{"compound": "O8SiSn6", "space_group": "#216", "method": "optB86b-vdW+U", "average volume per atom [Å³/atom]": 18, "experiment": "O8SiSn6 (P63mc): volume 18.77 Å³/atom (diffraction)"}
{"compound": "BTe", "space_group": "#160", "method": "r2SCAN+rVV10", "average volume per atom [Å³/atom]": 21}
{"compound": "BiIn2Ni4SbTi4", "space_group": "#82", "method": "PET-OMat-S (machine-learned potential)", "average volume per atom [Å³/atom]": 18}
{"compound": "F", "space_group": "Cmce", "system": "at 3 GPa", "method": "rVV10", "average volume per atom [Å³/atom]": 11}
{"compound": "rock salt gallium telluride", "space_group": "#225", "method": "rSCAN", "average volume per atom [Å³/atom]": 25, "experiment": "GaTe (C2/m): volume 29.94 Å³/atom (diffraction)"}
{"compound": "B2Al2N3As", "space_group": "Cmm2", "method": "PBEsol", "average volume per atom [Å³/atom]": 10}
{"compound": "Ca6Cd3Ga2Mg", "space_group": "#107", "method": "HSE03", "average volume per atom [Å³/atom]": 28}
{"compound": "AuCu2InSn2", "space_group": "#115", "method": "HISS+SOC", "average volume per atom [Å³/atom]": 20}
{"compound": "Ag5Cd", "space_group": "#216", "method": "PBEsol+U", "average volume per atom [Å³/atom]": 18}
{"compound": "LiTaIrAl", "space_group": "F-43m", "system": "at 4 GPa", "method": "MACE-MPA-0 (machine-learned potential)", "average volume per atom [Å³/atom]": 14}
{"compound": "Al4Fe5Si", "space_group": "#123", "method": "PET-OMat-S (machine-learned potential)", "average volume per atom [Å³/atom]": 12}
{"compound": "gold(III) phosphate (AuPO4)", "space_group": "#15", "method": "LDA", "average volume per atom [Å³/atom]": 13}
{"compound": "Cd2HgMgSSe3", "space_group": "#6", "method": "HSE06", "average volume per atom [Å³/atom]": 28}
{"compound": "As4BeMgSn2", "space_group": "#121", "method": "PBE0", "average volume per atom [Å³/atom]": 25}
{"compound": "CrFe4Pt", "space_group": "#216", "method": "HSEsol", "average volume per atom [Å³/atom]": 13}
{"compound": "NiCu2Si", "space_group": "I-4m2", "method": "PBEsol", "average volume per atom [Å³/atom]": 11}
{"compound": "IrNiSi", "space_group": "#131", "method": "HSE06", "average volume per atom [Å³/atom]": 13}
{"compound": "Cu2S3SeSnZn", "space_group": "#1", "system": "uniaxial strain ∥ [010]: +2%", "method": "PBEsol", "average volume per atom [Å³/atom]": 20}
{"compound": "ZnSnSb2", "space_group": "I-42d", "system": "-1% uniaxial strain along [110]", "method": "SOGGA", "average volume per atom [Å³/atom]": 31}
{"compound": "As2MoTa", "space_group": "#44", "system": "under biaxial strain of +2% in the (100) plane", "method": "PBEsol", "average volume per atom [Å³/atom]": 17}
{"compound": "HfNbSi", "space_group": "Ima2", "method": "PET-OMat-S (machine-learned potential)", "average volume per atom [Å³/atom]": 17}
{"compound": "8H-silicon carbide", "system": "uniaxial strain ∥ [1-100]: -3%", "method": "PBEsol", "average volume per atom [Å³/atom]": 10, "experiment": "unstrained SiC (8-layer polytype, P63mc): volume 10.34 Å³/atom (diffraction)"}
{"compound": "Al3Rh4Ti", "space_group": "#123", "method": "BEEF-vdW", "average volume per atom [Å³/atom]": 14}
{"compound": "hexagonal zinc selenide", "method": "PBEsol+D3(BJ)", "average volume per atom [Å³/atom]": 22, "experiment": "volume 22.39 Å³/atom (diffraction)"}
{"compound": "AlAs3NSb3", "space_group": "#8", "system": "under biaxial strain of +3% in the (001) plane", "method": "r²SCAN", "remark": "doubtful: it relaxed to a cell whose proportions differ from the given one's by over 8%", "average volume per atom [Å³/atom]": 27}
{"compound": "CdSiF6", "space_group": "R-3", "system": "+2% biaxial strain in the (10-10) plane", "method": "PBEsol", "average volume per atom [Å³/atom]": 13}
{"compound": "Al2AsGa2Sb3", "space_group": "#25", "method": "TPSS", "average volume per atom [Å³/atom]": 28}
{"compound": "I5In2Tl3", "space_group": "#12", "method": "PBEsol", "average volume per atom [Å³/atom]": 40}
{"compound": "CdP2Pb", "space_group": "#122", "method": "r²SCAN", "average volume per atom [Å³/atom]": 27}
{"compound": "aluminum niobate (AlNbO4)", "space_group": "#216", "method": "SCAN", "average volume per atom [Å³/atom]": 24}
{"compound": "LiNaNb2Se6", "space_group": "Pmm2", "method": "PBEsol", "average volume per atom [Å³/atom]": 27}
{"compound": "ClN3Sr", "space_group": "#11", "method": "vdW-DF-cx", "average volume per atom [Å³/atom]": 17}